Formula  Symmetry  Case  Method  Remark  Result  lab value
rhombohedral Ba2PCl  R-3m, #166  -  DFT-LDA  doubtful  mean electronic relative permittivity 6.515; long-wavelength refractive index (mean over directions) 2.553  -
Mo2Se3Te  P3m1  -0.8% biaxial strain in the (0001) plane  rev-vdW-DF2  -  volume 21.4 Å³ per atom  -
rhombohedral Cd3Mg4S4Se3  R3m, #160  (11-20)-plane biaxial strain: +2.4%, cell clamped out of plane  DFT (PBEsol)  -  mean distance to the nearest neighbour 2.535 Å; shortest distance from Se to its first shell of neighbours 2.582 Å; longest distance from Se to its first shell of neighbours 2.679 Å  -
gallium triiodide  -  nanosheet  DFT (PBE)  without LO-TO splitting  highest zone-center phonon frequency 202 cm⁻¹  -
post-perovskite calcium iridate  -  -  DFT-LDA  -  net magnetic moment 0.00 μB per atom  saturation moment per atom = 0.008 μB (polycrystal, 5 K, SQUID magnetometry)
orthorhombic barium metaplumbate  Imma, #74  Imma input geometry  MACE-MPA-0 (machine-learned potential)  -  formation energy -1.85 eV per atom  -
tetragonal InNaO  P4/mmm, #123  +2.4% isotropic strain within the (001) plane  DFT (PBEsol)  -  lattice constant a 3.428 Å; lattice constant c 4.411 Å; density 4.928 g/cm³; mean distance to the nearest neighbour 2.278 Å; shortest distance from O to its first shell of neighbours 2.206 Å; longest distance from O to its first shell of neighbours 2.424 Å  -
zinc oxide  -  -1% axial strain in the [11-20] direction  DFT (PBE)  -  lowest optical phonon at the zone centre (negative if imaginary) 92.23 cm⁻¹  -
tetragonal Eu2SnTiO6  P4/mmm, #123  -  DFT-LDA  doubtful  density of states within about 0.2 eV of the Fermi level 0.455 states/eV per atom; spin polarisation near the Fermi level 85.92 %  -
tetragonal BaSrHf2O6  P4/mmm, #123  -0.75% isotropic strain within the (001) plane  DFT (PBEsol)  -  strain normal to the (001) plane 0.339 %  -
HfSn3Se6S2  -  nanosheet, biaxial in-plane strain ε = -0.75%  r2SCAN meta-GGA  doubtful  hole mass (harmonic mean over directions) 0.579 m_e  -
trigonal BaCd2Sb2  P-3m1, #164  same cell size and shape as BaCd2As2  PBEsol+D3  -  calculated band gap 0.25 eV  -
trigonal In2AlP3  P3m1, #156  +1.6% axial strain along [0001] at fixed cross-section  GLLB-SC  -  mean electron effective mass 0.12 electron masses  -
orthorhombic Cu6AlSn  Pmm2, #25  -1.5% axial strain in the [001] direction  DFT (PBEsol)  -  volume 12.9 Å³ per atom  -
orthorhombic CsKCl2  Cmcm, #63  -  DFT (PBEsol)  -  bulk modulus 16 GPa  -
hexagonal NbWS2Se2  P-6m2, #187  +3% axial strain in the [0001] direction  PBE+D3(BJ)  -  density of states within about 0.2 eV of the Fermi level 0.486 states/eV per atom; energy relative to the unstrained cell 2.670 meV/atom; uniaxial stress, positive in tension 1.562 GPa  -
monoclinic GeSiO4  P2_1, #4  -1.5% axial strain in the [100] direction  rigid-ion Morse (force field)  -  volume 17.6 Å³ per atom  -
cubic Sr2PbSnO6  Fm-3m, #225  same cell size and shape as Sr2RuSnO6  r2SCAN meta-GGA  -  calculated band gap 1.64 eV  -
orthorhombic Sn3PbSeS3  Immm, #71  -  DFT (PBEsol)  -  bulk modulus 60 GPa  -
tetragonal SrCu2B2O6  I4/mcm, #140  +3% isotropic strain within the (100) plane  DFT (PBE)  not the ground state  volume 13.6 Å³ per atom  unstrained SrCu2B2O6 (I4/mcm): volume = 12.25 Å³/atom (diffraction)
InGa3N4  P3m1  -3% uniaxial strain along [0001]  DFT (PBEsol)  -  hole mass (harmonic mean over directions) 0.438 m_e; energy relative to the unstrained cell 11.02 meV/atom; uniaxial stress, positive in tension -8.968 GPa  -
orthorhombic KYSn2O6  Amm2, #38  initial space group Amm2  HSE06@PBE  -  calculated smallest direct gap 3.984 eV  -
YSc4InN6  Cm  +2% biaxial strain in the (100) plane  r2SCAN meta-GGA  doubtful  energy relative to the unstrained cell 10.28 meV/atom  -
tetragonal W2MoTi3Si3  I4mm, #107  -  r2SCAN meta-GGA  -  density 8.527 g/cm³; mean distance to the nearest neighbour 2.649 Å; lattice constant a 3.241 Å; lattice constant c 25.63 Å; mean distance from the Ti site to its 10 nearest neighbours 2.815 Å  -